Calculated properties

Task: estimate the MACE-MPA-0 (machine-learned potential) result for Cs3TaS2Se2 (Fmm2, No. 42) (biaxially strained by -2% in the (001) plane) (remark: without LO-TO splitting).
Answer: highest-frequency Γ mode without LO–TO splitting 407 cm^-1

Q: What does PBEsol give for CuInS2 (R3m, No. 160) (remark: without LO-TO splitting)?
A: The highest-frequency Γ mode without LO–TO splitting is 331 cm^-1.
Measurements on CuInS2 (I-42d) find a highest zone-centre phonon of 328 cm⁻¹ (infrared spectroscopy).

Q: What does PET-MAD-S 1.6 (machine-learned potential) give for FrK3Cl4 (Cmmm, No. 65) (remark: without LO-TO splitting)?
A: The highest-frequency Γ mode without LO–TO splitting is 157 cm^-1.

Q: What does HISS give for GeS2 (I-42d, No. 122) (biaxially strained by -1.2% in the (110) plane) (remark: without LO-TO splitting)?
A: The highest-frequency Γ mode without LO–TO splitting is 435 cm^-1.